Calculated properties

Ca₂IrH₆ in P3̄m1, #164 by DFT-r2SCAN → computed electronic band gap 0.00 eV
Nb₂WO₈ in Cm, #8, NSP calculation by DFT-r2SCAN → E_form -2.63 eV per atom
PtRhSeBr₅ in P1̄, #2 by r²SCAN+rVV10 → volume per atom 25.9 Å³/atom
ordered GaSb₀.₅P₀.₅ in P4̄m2, #115 by DFT-HSE06 → E_form -0.31 eV per atom
A15 Mo3Sn in Pm-3n by DFT-r2SCAN → ρ_calc 10.22 g/cm^3, E_compound − E_competing phases 55 meV/atom, crystal binding energy relative to isolated atoms 4.98 eV per atom, DOS(EF) 0.55 per eV per atom
SrGaSnH in P3m1, #156 by DFT-r2SCAN → volume per atom 22.1 Å³/atom; vs experiment: volume = 22.59 Å³/atom (diffraction)
Tl₃PO₃S in P6₃, #173 by r²SCAN+rVV10 → computed smallest direct gap 2.85 eV
Tl2ICl in Fm-3m by r²SCAN+rVV10 → lowest zone-center optical phonon frequency 39 1/cm, frequency of the highest optical mode at the Γ point (LO–TO splitting included) 126 1/cm, mean polar phonon frequency 39 1/cm
antiperovskite Sm₃SnC by DFT-PBEsol (remark: 4f moments left out) → net spin moment 0.00 μB per atom
(H₃O)GeCl₃ in R3, #146 by the Bethe-Salpeter equation (on r²SCAN's bands) → Eb^BSE (lowest singlet exciton) 0.914 eV, energy of the first bright exciton relative to the lowest singlet exciton 0.000 meV, total oscillator strength f_tot of the first bright exciton 3.14 per nm³, E(S1) − E(T1) 874.2 meV
LiSnSb in R3m, #160 by DFT-r2SCAN → E_form -0.28 eV per atom
Cd₃Te₂I₂ in P4̄m2, #115 by r²SCAN+rVV10 → ρ_calc 5.35 g/cm^3, E_compound − E_competing phases 19 meV/atom, crystal binding energy relative to isolated atoms 2.28 eV per atom
NaTmHg₂Tl₄ in P4/mmm, #123 by DFT-r2SCAN (remark: 4f moments left out) → net spin moment 0.00 μB per atom
BaMgGeBi in I4/mmm, #139 by r²SCAN+rVV10 → volume per atom 30.9 Å³/atom
SrTlSn in P6₃mc, #186 by a learned potential, harmonic, on a structure that the potential relaxed and DFT didn't → MLIP-predicted lowest ω_opt(Γ) (< 0 if imaginary) 46 1/cm, highest zone-centre mode wavenumber from an ML force field neglecting LO/TO splitting 144 1/cm, phonon ω_min over cell-doubling q (ML potential, < 0 if imaginary) 21 1/cm, MLIP minimum phonon frequency ω_min (negative if imaginary, otherwise 0) 0 1/cm, highest phonon wavenumber calculated with a machine-learning force field 150 1/cm, average vibrational frequency calculated with a machine-learned force field 88 1/cm
Sr₂Au₅Cd₆O₂ in I4/mmm, #139 by r²SCAN+rVV10 → volume per atom 18.5 Å³/atom
CaPbTi₂O₆ in R3, #146 by DFT-r2SCAN → ρ_calc 6.11 g/cm^3, E_compound − E_competing phases 30 meV/atom, crystal binding energy relative to isolated atoms 6.10 eV per atom
LuI₂Br in C2/m, #12 by r²SCAN+rVV10 → CBM effective mass 1.05 m₀
Na2PbHgTe4 in I-42m by DFT-r2SCAN → E_form -0.49 eV per atom
P₂TeO₇ in P2₁/c, #14 by r²SCAN+rVV10 → E_form -1.94 eV per atom; vs experiment: P2TeO7 (phase not stated): formation enthalpy = -1925.9 kJ/mol (298 K)
Ca₂ZnWN₄ in P2₁/m, #11 by DFT-r2SCAN → volume per atom 13.5 Å³/atom
Cd3(BO3)2 in Pnnm by DFT-r2SCAN → E_form -1.92 eV per atom
Rb₃TbF₆ in I4/m, #87 by DFT-r2SCAN → E_form -3.54 eV per atom
ThAlSiC₂ in P3m1, #156 by vdW-DF-cx → net spin moment 0.00 μB per atom
Ba₃Nd₂Y₂O₉ in R32, #155 by r²SCAN, of the electrons alone, at long wavelengths → refractive index 1.990, optical anisotropy Δn 0.019
LaCu₂Ge₂ in I4/mmm, #139 by DFT-r2SCAN → net spin moment 0.00 μB per atom
SrTl₃ in Pm3̄m, #221 by DFT-r2SCAN → solar absorptivity of a planar surface 15 %, localized surface plasmon resonance quality factor −ε1/ε2 at 633 nm 2.94, power reflection coefficient at 633 nm 87 %, T_vis (10 nm film) 40 %
LiMnBi in P4/nmm, #129 by r²SCAN+rVV10 → highest magnetic moment on any atom 4.12 Bohr magnetons, saturation magnetic polarisation Js 0.00 T, energy gain of the FM state over the most stable alternative spin configuration -260 meV per magnetic atom
Ba5Zr5Ge2S19 in C2/m by DFT-HSE06 → computed smallest direct gap 1.80 eV
ZnBe3Se4 in I-42m by DFT-r2SCAN → volume per atom 18.5 Å³/atom
ThAu₂P₂ in P3̄m1, #164 by DFT-r2SCAN → net spin moment 0.00 μB per atom
Ca(SCN)₂ in C2/m, #12 by DFT-r2SCAN → clamped-ion dielectric permittivity ε(∞) 3.41, lowest zone-center optical phonon frequency 53 1/cm, frequency of the highest optical mode at the Γ point (LO–TO splitting included) 2143 1/cm